Ba₅Ru₂O₉(O₂) in C2/c, monoclinic by HSE06 → calculated Eg^dir 2.72 eV
Ni₂SbTe in P6̄m2, hexagonal by PBEsol → net spin moment 0.00 Bohr magnetons per atom
ScHfFe₄(101̄0) in P6₃mc, hexagonal by r2SCAN → E_vac − EF 3.70 eV
SrPtSb(101̄1) in P6̄m2, hexagonal by r2SCAN → surface energy 0.74 J/m^2
Mg₁₅Zn₄O₁₉ in R3̄, rhombohedral by HSE06 → net spin moment 0.00 Bohr magnetons per atom
Rh₃In₅SiTe(011) in Fmm2, orthorhombic by PBEsol → surface energy 1.05 J/m^2
Ba₄Sc₇HfZr₄AsS₂₃ in P1, triclinic by r²SCAN+rVV10 → volume 26.6 A^3/atom
Sn12V5S22 in P-1 by r²SCAN+rVV10 → elastic shear modulus 17 GPa, E 44 GPa
Lu₅Ta₂N₅ in I4/mmm, tetragonal by r2SCAN → E_f -1.65 eV atom⁻¹
(C₂H₆)(S₁₂) in R3̄m, rhombohedral by r²SCAN+rVV10 → incompressibility 11 GPa
indium borate in R3, rhombohedral by r2SCAN → volume 10.6 A^3/atom [experimental value: InBO3 (R-3c): volume = 10.36 Å³/atom (296 K, diffraction)]
Ba₂CdTe₃ in Pnma, orthorhombic by r²SCAN+rVV10 → E_f -1.59 eV atom⁻¹
Sr₃BiN in Pm3̄m, cubic, point defect V_Sr× by r2SCAN → net magnetic moment of the vacancy supercell relative to the pristine supercell 0.00 μB
CaHf₁₅O₃₁ in P1, triclinic by r2SCAN → ρ 9.49 g/cm^3, energy above the lowest-energy combination of other phases 48 meV atom⁻¹, cohesive energy per atom 7.69 eV atom⁻¹
Ba₃₁YO₃₁N in C2/m, monoclinic by PBEsol → E_f -2.55 eV atom⁻¹
1T-manganese dioxide in P3̄m1, trigonal by r²SCAN+rVV10 → E_f -1.99 eV atom⁻¹ [experimental value: MnO2 (P42/mnm): formation enthalpy = -520 kJ/mol, or -1.8 eV/atom (298 K, Kubaschewski thermochemical tables)]